Task: estimate the rev-vdW-DF2 result for GeH3Br (Cmc21).
Answer: calculated smallest valence-to-conduction band separation at the same k-point 3.89 eV

In experiments on Li2BaGeSe4 (I-42m), the band gap is 2.4 eV (powder).
Q: What does DFT-HSE06 give for Li2BaGeSe4 (I-42m, No. 121)?
A: The calculated smallest valence-to-conduction band separation at the same k-point is 2.27 eV.

Q: What does DFT-r2SCAN give for B2O3 (Fdd2)?
A: The calculated smallest valence-to-conduction band separation at the same k-point is 6.55 eV.

Task: estimate the r2SCAN+U result for Ca5Mn4O10 (C2, No. 5).
Answer: calculated smallest valence-to-conduction band separation at the same k-point 0.21 eV

Task: estimate the r2SCAN+U+rVV10 result for KMnO2 (C2/m, No. 12).
Answer: calculated smallest valence-to-conduction band separation at the same k-point 2.48 eV

Task: estimate the DFT-HSE06 result for Cs2AgBSe4 (P-1, No. 2).
Answer: calculated smallest valence-to-conduction band separation at the same k-point 2.26 eV

Task: estimate the DFT-HSE06 result for CsKCaSi4 (P2_1/m, No. 11).
Answer: calculated smallest valence-to-conduction band separation at the same k-point 2.20 eV

Q: What does DFT-HSE06 give for Ba2BiAt (I4_1/amd, No. 141)?
A: The calculated smallest valence-to-conduction band separation at the same k-point is 1.07 eV.